Simulation summary

1. monoclinic KIn₂Sb₂ in C2/m, #12: r2SCAN+rVV10 shear modulus 11 GPa, elastic modulus 30 GPa
2. B2 YRh in Pm3̄m, #221: r2SCAN shear modulus 35 GPa, elastic modulus 96 GPa
3. tetragonal ZrAl₂Si in I4̄m2, #119: r2SCAN shear modulus 90 GPa, elastic modulus 215 GPa
4. tetragonal Cu₂ZnSiTe₄ in I4̄, #82: r2SCAN shear modulus 28 GPa, elastic modulus 73 GPa
5. MnGaSn in I4/mmm: r2SCAN shear modulus 38 GPa, elastic modulus 95 GPa
6. hexagonal VWSe₄ in P6̄m2, #187: r2SCAN shear modulus 23 GPa, elastic modulus 56 GPa
7. triclinic Ca₁₆Cr₁₅SeO₄₈ in P1̄, #2: r2SCAN+U shear modulus 98 GPa, elastic modulus 251 GPa
8. spinel magnesium ferrite: r2SCAN+U shear modulus 74 GPa, elastic modulus 194 GPa [observed: MgFe2O4 (alloy, Fd-3m): shear modulus = 80.1 GPa (ultrasonics at 300 MPa)]
9. orthorhombic AlSiP₃ in Pnma, #62: r2SCAN shear modulus 68 GPa, elastic modulus 164 GPa
10. rhombohedral Al₃O₃N in R3̄m, #166: r2SCAN+rVV10 shear modulus 150 GPa, elastic modulus 372 GPa [observed: Al3O3N (spinel, Fd-3m): Young's modulus = 330 GPa (298 K)]
11. orthorhombic Sc₃AsN in Cmcm, #63: r2SCAN shear modulus 87 GPa, elastic modulus 209 GPa
12. tetragonal ordered In₀.₅Al₀.₅Bi in I4̄2d, #122: r2SCAN+rVV10 shear modulus 21 GPa, elastic modulus 54 GPa
13. Zr4In2N in I41/amd: r2SCAN shear modulus 57 GPa, elastic modulus 148 GPa
14. trigonal Zr₆N in P3̄1m, #162: r2SCAN shear modulus 57 GPa, elastic modulus 145 GPa
15. Pt5Ge in C2/m: r2SCAN shear modulus 53 GPa, elastic modulus 149 GPa
16. La3Co2Al3 in C2/m: r2SCAN shear modulus 31 GPa, elastic modulus 81 GPa
17. orthorhombic Sc₃GaC₃ in Pmma, #51: r2SCAN+rVV10 shear modulus 66 GPa, elastic modulus 163 GPa
18. monoclinic MgZn₂Se₃ in Cc, #9: r2SCAN shear modulus 25 GPa, elastic modulus 65 GPa
19. AgHg2AlTe4 in I-42m: r2SCAN shear modulus 15 GPa, elastic modulus 41 GPa
20. cubic MgIn₃ in Pm3̄m, #221: r2SCAN+rVV10 shear modulus 12.3 GPa, elastic modulus 34 GPa
21. cubic Mg₂CuZn in Fm3̄m, #225: r2SCAN shear modulus 36 GPa, elastic modulus 91 GPa
22. Zr7RuMo8O32 in I-42m: r2SCAN+U shear modulus 146 GPa, elastic modulus 372 GPa
23. BaSn2Bi in Cm: r2SCAN+rVV10 shear modulus 16 GPa, elastic modulus 41 GPa
24. orthorhombic Sr₂Zn₃ in Immm, #71: r2SCAN shear modulus 12 GPa, elastic modulus 31 GPa